FeThI5Br in P1, No. 1 | r²SCAN+U | density: 4.48 g/cm³ | energy above competing phases: 29 meV/atom
Eu2O2(SO4) (europium oxysulfate) in C2/c, No. 15 | DFT-PBE | volume: 13 Å³ per atom [measured: volume = 12.36 Å³/atom (diffraction)]